Calculated properties

DFT (LDA) predicts that HfRhIn$_5$ (P4/mmm, #123) (at 2 GPa) has a reflectance at 589 nm of 55.62 %, a n at 589 nm of 3.264, an extinction coefficient at 589 nm of 3.352, a n at 193 nm of 0.784 and an extinction coefficient at 193 nm of 2.397.

r²SCAN+rVV10 predicts that MoO$_3$ (Cmcm, #63) (-1.6% biaxial strain in the (100) plane) has a mean atomic volume of 11.9 Å3/atom. Experimentally, unstrained MoO3 (Pnma) has a volume of 12.69 Å³/atom (diffraction).